Ba2Mg4PbSb3 [P-4m2] by PBEsol => V/N 29.5 Å^3/atom
(010)-oriented Ga2AlIn3P3As3 surface [#8], slab thickness = 6.1 Å by PBEsol => mean nearest-neighbour distance 2.429 Å, slab thickness between the outermost nuclei 4.822 Å, closest atom–atom distance 2.342 Å
(11-20)-oriented ordered AlAs0.5Sb0.5 surface [#160], slab thickness = 8.4 Å by SCAN => electron affinity (EA) 4.24 eV
orthorhombic ZnSiN2 [Pna21], (100) surface, 10.5 Å film by AM05 => electron affinity (EA) 3.31 eV
α-CTa2 [P-3m1], (11-20) surface, 7.7 Å film by r2SCAN => work function Φ 3.56 eV
PtNiCu2 intermetallic [#12], (010) surface plane, slab thickness = 7.9 Å by PBEsol => mean nearest-neighbour distance 2.466 Å, slab thickness between the outermost nuclei 6.493 Å, closest atom–atom distance 2.424 Å
TaNbVN3 [P3m1], neutral Ta-on-V antisite, 24-atom cell, from the pure elements by PET-OMat-S (machine-learned potential) => defect formation energy -0.26 eV
V2N (divanadium nitride) [#141] by WC => mean density of states in a window of roughly ±0.2 eV centred on E_F 0.878 states/eV per atom
barium scandium hafnium oxide BaSc2HfO6 [#26] by LDA => m_e* 1.30 m_0
Sn2GeSi3N8 [#6], neutral Si on the Sn site (SiSn) (site 2 of 2), 28 atoms per supercell by AM05 => calculated largest gap near E_F 2.306 eV, calculated HOMO-LUMO gap 2.306 eV
ScGe2SbS5 [#156], freestanding sheet, 1L by PBEsol0 (remark: doubtful) => IP 5.66 eV
(110)-oriented CsCl-type nickel monoaluminide surface, slab thickness = 4.0 Å by optB86b-vdW => mean density of states in a window of roughly ±0.2 eV centred on E_F 0.752 states/eV per atom
monoclinic germanium phosphide, freestanding sheet, 1L by LDA => directional harmonic mean hole mass ⟨1/m_h*⟩⁻¹ 1.514 m_0
lanthanum manganese silicide LaMnSi2 [#63], (001) surface plane, slab thickness = 6.0 Å by r2SCAN+rVV10 => net magnetization 0.66 μ_B/atom
MnSe (manganese(II) selenide) [#194] by MACE-MPA-0 (machine-learned potential) (remark: not the ground state) => V/N 20.1 Å^3/atom; vs observed: MnSe (P63mc): volume 24.70 Å³/atom (diffraction)
silver gold telluride AgAuTe [#63] by PBEsol+D3(BJ) (remark: doubtful: it includes the strain energy of another functional's geometry) => formation energy per atom 0.30 eV per atom